DFT results

With PBEsol, we obtain for Ta₃W₂Al₆ (Cmmm) an average volume per atom of 16 Å³ per atom.

With optPBE-vdW, we obtain for Ti6NiAl (Pm-3) (+0.5% biaxial strain in the (001) plane) an average volume per atom of 16 Å³ per atom.

Experimentally, C11H20N2O3 (P1) at ambient pressure has a volume of 8.64 Å³/atom (298 K, diffraction). Calculations on C₁₁H₂₀N₂O₃ (P1) (under 2 GPa) with PET-OMAD-S+D3(BJ) (machine-learned potential) yield an average volume per atom of 7 Å³ per atom.

Calculations on La₂W₂C₃ (C2/m) with PBEsol yield an average volume per atom of 17 Å³ per atom.

With HSE12s, we obtain for TaCo (P4/mmm) (remark: doubtful: a missing or small moment may come from starting with too little spin, or none) an average volume per atom of 14 Å³ per atom.

With PET-OMAD-S (machine-learned potential), we obtain for AuZn₂Ga (P4/mmm) an average volume per atom of 16 Å³ per atom.

Calculations on AlB₂N₂Sb (Imm2) with r²SCAN yield an average volume per atom of 16 Å³ per atom.

When CaCrF6 (R-3) is measured, the volume is 14.54 Å³/atom (diffraction). Calculations on CaCrF₆ (R-3m) with mBEEF yield an average volume per atom of 12 Å³ per atom.

With PBEsol, we obtain for CaZn₂O₃ (P3m1) an average volume per atom of 14 Å³ per atom.

Calculations on In₂Ga₃As₅ (Imm2) with GFN1-xTB (tight binding) yield an average volume per atom of 25 Å³ per atom.

Calculations on TaCo₄Al₅ (P4/mmm) ((001) biaxial strain, ε = +0.5%) with MACE-MPA-0 (machine-learned potential) yield an average volume per atom of 13 Å³ per atom.

With rigid-ion Morse (force field), we obtain for Ba₃ZrTi₂O₉ (P-3m1) an average volume per atom of 13 Å³ per atom.

Calculations on Zr₃Ti₃CoSeS (P-6) with HSE06 yield an average volume per atom of 16 Å³ per atom.

With HSE06, we obtain for RbMgNaTe₂ (I-4m2) an average volume per atom of 35 Å³ per atom.

Calculations on La₆FeCoSn₂ (I4mm) (uniaxially strained by -3% along [100]) with PBEsol yield an average volume per atom of 28 Å³ per atom.

Calculations on Cd₄HgO₅ (C2/m) ((001) biaxial strain, ε = +3.6%) with PBEsol yield an average volume per atom of 14 Å³ per atom.

Calculations on TiNi₂ (Immm) with r²SCAN yield an average volume per atom of 12 Å³ per atom.

With HSE06, we obtain for Cd5ZnSSe5 (P3m1) (-1% biaxial strain in the (0001) plane) an average volume per atom of 27 Å³ per atom.

With PET-OMat-S (machine-learned potential), we obtain for AgInSn (C2/m) (remark: doubtful: it relaxed to a cell whose proportions differ from the given one's by over 8%) an average volume per atom of 26 Å³ per atom.

When Li2UO4 (Pnma) is measured, the volume is 11.73 Å³/atom (diffraction). With PBEsol, we obtain for Li₂UO₄ (I4/mmm) an average volume per atom of 14 Å³ per atom.

With PBEsol, we obtain for Rb3Cs3Cd6AsP5 (P31m) an average volume per atom of 31 Å³ per atom.

With PBEsol, we obtain for HfMnGaC (P-6m2) (non-spin-polarized) an average volume per atom of 13 Å³ per atom.

With PET-OMat-S+D3(BJ) (machine-learned potential), we obtain for HfZr₂S₃Se₃ (Cm) ((001) biaxial strain, ε = +1.6%) an average volume per atom of 24 Å³ per atom.

As measured, unstrained LaCuO2 (R-3m) has a volume of 18.10 Å³/atom (diffraction). With r²SCAN, we obtain for delafossite LaCuO2 (R-3m) (-1.5% biaxial strain in the (11-20) plane) an average volume per atom of 18 Å³ per atom.

Calculations on Cs₂CrBr₆ (Fm-3m) with r²SCAN yield an average volume per atom of 34 Å³ per atom.

With HSE06, we obtain for Ni5Au3 (Cmmm) (remark: doubtful: the cell isn't fully relaxed) an average volume per atom of 14 Å³ per atom.

Measurements on unstrained HfN (Fm-3m) find a volume of 11.53 Å³/atom (diffraction). Calculations on rock-salt HfN (uniaxially strained by +2.4% along [111]) with WC yield an average volume per atom of 12 Å³ per atom.

With r2SCAN+D3(BJ), we obtain for Li₂TeI₆ (R-3) an average volume per atom of 35 Å³ per atom.

Experimentally, unstrained Bi2S3 (Pnma) has a volume of 25.36 Å³/atom (diffraction). With rev-vdW-DF2, we obtain for bismuthinite (Bi2S3) (Pnma) (-3% uniaxial strain along [001]) an average volume per atom of 25 Å³ per atom.

Calculations on Hf₄ZrSe₈Te₂ (P3m1) with rev-vdW-DF2 yield an average volume per atom of 26 Å³ per atom.

With PBEsol, we obtain for Ta₄VWMn₂ (P4/mmm) ((001) biaxial strain, ε = +1%) an average volume per atom of 15 Å³ per atom.

With PBEsol, we obtain for TaRhCoCd (I-4m2) an average volume per atom of 15 Å³ per atom.